Computed values

According to r²SCAN, Mg₄ZnCdSe₆ in C2 (remark: doubtful) has a conduction-band effective mass of 0.28 mₑ.
According to GGA-PBEsol, Li2O in Pnma (+1.5% uniaxial strain along [001]) (remark: doubtful: the differences between the cells may be largely numerical noise or rounding) has a conduction-band effective mass of 0.78 mₑ.
According to DFT-LDA, Br in Cmce has a conduction-band effective mass of 1.19 mₑ.
According to HSE, CsKLiSb in P21/m has a conduction-band effective mass of 0.21 mₑ.
At the GGA-PBEsol level, BaAl₂ZrO₆ in R32 shows a conduction-band effective mass of 1.10 mₑ.
According to r²SCAN, In₂ScAl₅N₈ in Cm has a conduction-band effective mass of 0.28 mₑ.
According to PBEsol+SOC, ZnCN₂ in P6₃/mmc has a conduction-band effective mass of 0.46 mₑ.
At the r²SCAN level, Li₈SnGeO₈ in Amm2 shows a conduction-band effective mass of 0.61 mₑ.
According to GGA-PBEsol, KAlTe₂ in P4₂/m (-3% biaxial strain in the (001) plane) has a conduction-band effective mass of 0.67 mₑ.
According to HSE, delafossite YCuO₂ in R3̄m (+3% biaxial strain in the (0001) plane, other dimensions held) has a conduction-band effective mass of 0.71 mₑ.
According to r2SCAN-L, LuSiO in R3̄m (+1.12% shear strain between [11-20] and [1-100]) (remark: doubtful) has a conduction-band effective mass of 0.78 mₑ.
According to TPSS, InGaN₂ in Pmc2₁ has a conduction-band effective mass of 0.05 mₑ.
At the DFT-LDA level, SrHfGe₂O₆ in F4̄3m (on the lattice of SrHfPb2O6) (remark: doubtful) shows a conduction-band effective mass of 0.41 mₑ.
According to r²SCAN, Li₂SrGeSe₄ in I4̄2m (at 1 GPa) has a conduction-band effective mass of 0.38 mₑ.
At the optPBE-vdW level, YCO in C2/m (remark: doubtful) shows a conduction-band effective mass of 0.85 mₑ.
According to LAK, C₂₆H₁₀F₂N₄S₂ in P1̄ (at 4 GPa) has a conduction-band effective mass of 0.84 mₑ.
According to TASK, wurtzite ZnS in P6₃mc has a conduction-band effective mass of 0.24 mₑ. When it is measured, the electron mass is 0.28 m_e (experimental value quoted from Madelung's 1992 compilation).
According to r²SCAN, Sc₃InAlN₅ in R3m has a conduction-band effective mass of 0.50 mₑ.
According to r2SCAN+rVV10, InSbSe2 in R3m (remark: doubtful) has a conduction-band effective mass of 0.22 mₑ.
At the rVV10 level, C₈H₈I₄ in P2₁/c (on the lattice of C8H8Br4) shows a conduction-band effective mass of 1.35 mₑ.
According to GGA-PBEsol, RbNaBi₂Ti₄O₁₂ in Amm2 (on the lattice of KNaBi2Ti4O12) (remark: doubtful: it relaxed to a cell whose proportions differ from the given one's by over 8%) has a conduction-band effective mass of 0.87 mₑ.
At the r²SCAN level, CaTiN₂ in P3m1 shows a conduction-band effective mass of 2.25 mₑ.
At the GGA-PBEsol level, NaBaZnSb in F4̄3m (on the lattice of NaBaHgSb) shows a conduction-band effective mass of 0.20 mₑ.
At the rev-vdW-DF2 level, PbMgF₄ in Cmcm shows a conduction-band effective mass of 0.74 mₑ.
According to MN15-L, C₄H₄O₂ in P1̄ (at 4 GPa) (remark: doubtful) has a conduction-band effective mass of 1.87 mₑ.
At the r²SCAN level, Cu₄ZnCdSi₂S₄Se₄ in P1 (+1% uniaxial strain along [010]) shows a conduction-band effective mass of 0.17 mₑ.
At the DFT-LDA level, MgB₂GeO₆ in R3̄ (+3% shear strain between [1-100] and [0001]) shows a conduction-band effective mass of 1.24 mₑ.
According to vdW-DF-cx, CSe2 in P42/mnm (remark: doubtful) has a conduction-band effective mass of 1.13 mₑ.
At the DFT-LDA level, SrZrF₆ in Fm3̄m (on the lattice of SrTiF6) (remark: doubtful) shows a conduction-band effective mass of 2.51 mₑ.
According to r²SCAN, Ga₆AlPSb₆ in Imm2 (-2% biaxial strain in the (001) plane) (remark: doubtful) has a conduction-band effective mass of 0.15 mₑ.
At the GLLB-SC level, Na₂SrSe₂ in P3̄m1 (+2% biaxial strain in the (11-20) plane, other dimensions held) shows a conduction-band effective mass of 0.28 mₑ.
According to HSE06+D3, CdI2-type SiS₂ in P3̄m1 (at 8 GPa) has a conduction-band effective mass of 0.33 mₑ.